DFT results

Q: What does r²SCAN+U give for triclinic Fr2Li2CoO4 in P-1, #2?
A: The volume per atom is 17 Å³/atom.

Q: What does r2SCAN give for rhombohedral NiPd2AuAl4 in R-3m, #166?
A: The volume per atom is 14 Å³/atom.

Task: estimate the r2SCAN result for tetragonal Hf6ZnAl in P4/mmm, #123.
Answer: volume per atom 20 Å³/atom

Task: estimate the r²SCAN+rVV10 result for orthorhombic Sb2Te2Se in Pnma, #62.
Answer: volume per atom 34 Å³/atom
Experimentally, Sb2Te2Se (R-3m) has a volume of 30.32 Å³/atom (302 K, diffraction).

Q: What does r²SCAN+U give for triclinic BaCu(SO4)2 in P-1, #2?
A: The volume per atom is 13 Å³/atom.

Task: estimate the r2SCAN result for tetragonal SmPd2Ge2 in I4/mmm, #139.
Answer: volume per atom 19 Å³/atom

Task: estimate the r2SCAN result for rhombohedral Sn2AsP in R-3m, #166.
Answer: volume per atom 23 Å³/atom

Task: estimate the r2SCAN result for monoclinic AgSbOSe in P21, #4.
Answer: volume per atom 23 Å³/atom